## trigonal Co8MoWTi2 (P3m1, No. 156), shear strain of +3.6% between the [0001] and [1-100] directions
r²SCAN results
remark: doubtful
mean nearest-neighbour distance: 2.432 angstrom
minimum first-shell distance around Co: 2.312 angstrom
distance from cobalt to the furthest atom in its first coordination sphere: 2.407 angstrom

## CaAuBi (P63mc), -1.5% biaxial strain in the (0001) plane
GGA-PBEsol results
near-Fermi-level density of states (DOS, window half-width ≈ 0.2 eV): 0.181 states/eV per atom
ΔE vs. the undeformed cell: 5.670 meV per atom
mean in-plane stress σ_∥ (positive = tensile): -2.368 GPa

## La3Ni2N6 (I4/mmm), on the lattice of La3Ni2O6
r²SCAN results
calculated band-gap energy: 0.0 eV

## tetragonal Pt5ScP (P4/mmm, No. 123)
HSE results
bulk modulus: 230 GPa

## Tl2VSCl5 (I4mm)
rMS-RPBEl results
remark: doubtful
hole effective mass m_h* harmonically averaged over directions: 2.484 m_0

## Hf2ScN (P63/mmc)
GGA-PBEsol results
cell volume per atom: 17 Å3/atom

## orthorhombic Na2H11PO8 (Pmn2_1, No. 31), uniaxial strain ε = -1.5% along [100]
r²SCAN+D3(BJ) results
cell volume per atom: 9 Å3/atom
measured: unstrained Na2H11PO8 (Pmn21): volume 9.40 Å³/atom (diffraction)

## AsTaO4 (P-4m2)
GGA-PBEsol results
ΔE_f: -2.0 eV/atom

## tetragonal NiCaO2 (P4/mmm, No. 123)
optB88-vdW results
near-Fermi-level density of states (DOS, window half-width ≈ 0.2 eV): 0.608 states/eV per atom
average Fermi velocity: 2.416 10⁵ m/s
spin polarisation in the vicinity of the Fermi level: -47.31 %
largest single-site spin moment (m_max): 0.323 μ_B

## trigonal AgRh3Ir2 (P3m1, No. 156), uniaxial strain ε = -1.5% along [0001]
PET-MAD-S 1.6 (machine-learned potential) results
cell volume per atom: 14 Å3/atom

## cubic In4Pt4Co4Zr3Hf (P-43m, No. 215), noncoplanar tetrahedral spin state
HISS results
remark: doubtful
energy relative to the state initialized with parallel spins: 6.554 meV per Co atom

## trigonal BiTeF (P3m1, No. 156)
r²SCAN+D3(BJ) results
remark: doubtful: two programs disagree under rev-vdW-DF2
m_e*: 0.24 m_0

## tetragonal Al4GaAs2Sb3 (I-4m2, No. 119), (001)-plane biaxial strain: -1.5%
r²SCAN results
hole effective mass m_h* harmonically averaged over directions: 0.202 m_0
ΔE vs. the undeformed cell: 3.841 meV per atom
mean in-plane stress σ_∥ (positive = tensile): -1.544 GPa

## Sc2N3 (P-3m1), on the lattice of U2N3
r²SCAN results
lowest optical phonon frequency at Γ (imaginary shown as negative): -205.9 1/cm

## tetragonal In2Co2Ir2FeMn (P-4m2, No. 115)
GGA-PBEsol results
net spin moment: 1.2 Bohr magnetons per atom

## Ru4CuGa5 (P4/mmm)
r²SCAN+SOC results
ΔE_f: -0.3 eV/atom